Calculated properties

When the (1 0 0) face of Ti2Mo3 (No. 12) (film 12.7 angstroms in thickness) is calculated with r2SCAN, the computed band gap Eg is 0.00 eV.
When Ga2Al2P3As (No. 156) is calculated with HSE06, the computed band gap Eg is 2.10 eV.
We ran r2SCAN on a slab cut parallel to the (10-10) plane of Ag2CrO2 (roughly 10 Å in thickness, outermost Ag sites occupied by Cu) and found that its computed band gap Eg is 0.00 eV.
When CaO2 (No. 71) is calculated with HISS, the computed band gap Eg is 5.44 eV.
We ran HSE06 on the (100) surface of Pt5Al (C2/m) (5.7 Å film) and found that its computed band gap Eg is 0.00 eV.
We ran HISS on the (1 0 0) face of RhCo2Pt (No. 119) (film 7.4 angstroms in thickness) and found that its computed band gap Eg is 0.00 eV.
We ran WC on a slab cut parallel to the (10-10) plane of ScZr8 (approximately 7 Å in thickness, {11-20}-oriented in the parent hexagonal frame, tantalum in place of the outermost zirconium) and found that its computed band gap Eg is 0.00 eV.
We ran HSE06 on the (1 1 0) face of W5Mo (No. 123) (film 6.7 angstroms in thickness) and found that its computed band gap Eg is 0.00 eV.
When Zr8Cu2FeNi (P422) is calculated with HSE06, the computed band gap Eg is 0.00 eV.
When the (010) surface of Ti3Ru (Immm) (6.7 Å film) is calculated with HSEsol, the computed band gap Eg is 0.00 eV.
We ran PBEsol on the (1 1 0) face of LaO (No. 217) (film 10.5 angstroms in thickness) and found that its computed band gap Eg is 0.00 eV. Measurements on bulk LaO (NaCl type, Fm-3m) find a band gap of 0 eV (metallic, no gap).
We ran HISS on sigma-Ni2P2O7 (No. 14) (remark: not the ground state) and found that its computed band gap Eg is 6.34 eV.
When the (10-10) face of MgLaAu4Zn2 (No. 166) (film 5.1 angstroms in thickness) is calculated with HSE06, the computed band gap Eg is 0.00 eV.
When the (10-11) face of AlB2-type YB2 (film 20.5 angstroms in thickness) is calculated with SG4, the computed band gap Eg is 0.00 eV. In the lab, bulk YB2 (P6/mmm) shows a band gap of 0 eV (metallic, no gap).
When the (0 1 0) face of SrS3 (No. 41) (film 16.1 angstroms in thickness) is calculated with optB88-vdW, the computed band gap Eg is 1.25 eV.
When Y4Si3GeO14 (No. 4) is calculated with HSE06, the computed band gap Eg is 6.45 eV.
We ran PBEsol+DMFT on a slab cut parallel to the (11-20) plane of LaCrAs2 (ca. 8 Å thick, in the ordered crystal's own setting, outermost La sites occupied by Y) and found that its computed band gap Eg is 0.00 eV.
We ran v2-sregTM on WNbPt2 (C2/m) and found that its computed band gap Eg is 0.00 eV.
We ran HISS on a slab cut parallel to the (100) plane of ScGeO (ca. 7 Å thick, in the ordered crystal's own setting, outermost Sc sites occupied by Lu) and found that its computed band gap Eg is 0.00 eV.
We ran HISS on the (101) surface of Fe4Rh5Cu (P4/mmm) (11.7 Å film) and found that its computed band gap Eg is 0.00 eV.
We ran PBEsol on the (1 0 0) face of Sr4Bi2O (No. 107) (film 9.9 angstroms in thickness) and found that its computed band gap Eg is 0.18 eV.
When the (0 0 1) face of Fe2Ir (No. 12) (film 17.5 angstroms in thickness) is calculated with LDA, the computed band gap Eg is 0.00 eV.
We ran HSE12s on In3As2P (No. 36) and found that its computed band gap Eg is 0.83 eV. When In3As2P (alloy, F-43m) is measured, the band gap is 0.7 eV (0 K, transmission edge and photoluminescence).
We ran HSE06 on YNi4Sb2 (No. 136) and found that its computed band gap Eg is 0.00 eV.